Calculated properties

GGA-PBEsol predicts that CaZnSi$_2$ [R$\bar{3}$m] has a V/N of 19 Å³ per atom.
LDA gives NaAlSe$_2$ [C2/c] (biaxial ε$_∥$ = -0.8%, (001) plane) (remark: doubtful: it relaxed to a cell whose proportions differ from the given one's by over 8%) a V/N of 23 Å³ per atom.
r²SCAN predicts that Sr$_2$Ta$_2$O$_7$ [Cmcm] (at 20 gigapascals) has a V/N of 12 Å³ per atom. Experimentally, Sr2Ta2O7 (Cmc21) at ambient pressure has a volume of 13.84 Å³/atom (diffraction).
MACE-MPA-0 (machine-learned potential) gives Mo$_3$Ag [Immm] a V/N of 16 Å³ per atom.
SevenNet-l3i5+D3(BJ) (machine-learned potential) predicts that ordered Rb$_{0.5}$K$_{1.5}$ZnAsH [Pm] (ε_[001] = -2.4%, uniaxial) has a V/N of 25 Å³ per atom.
HSE predicts that Ba2Cu3AgO4 [C2/m] (at 1.5 GPa) has a V/N of 17 Å³ per atom.
LDA gives Hf$_4$CF$_3$ [Pm$\bar{3}$m] a V/N of 13 Å³ per atom.
HSEsol+SOC predicts that Ta$_2$CSi [Pmn2$_1$] has a V/N of 14 Å³ per atom.
r²SCAN predicts that NbCo$_3$Al$_2$ [P4/mmm] (at 20 gigapascals) has a V/N of 11 Å³ per atom.
GGA-PBEsol gives ZrGaInAl [Pmmm] a V/N of 19 Å³ per atom.
HISS gives AlNb$_2$W$_3$ [P4/mmm] a V/N of 16 Å³ per atom.
PET-OMat-S (machine-learned potential) predicts that NbWVO$_9$ [P3m1] has a V/N of 15 Å³ per atom.
GGA-PBEsol predicts that TlPdF$_3$ [Pm$\bar{3}$m] has a V/N of 15 Å³ per atom.
r²SCAN gives VPdGeSi [Pmn2$_1$] a V/N of 15 Å³ per atom.
MS-PBEl gives Cr$_4$IrRh$_3$ [I4/mmm] a V/N of 13 Å³ per atom.
r²SCAN gives LaNbAl$_4$ [F$\bar{4}$3m] a V/N of 19 Å³ per atom.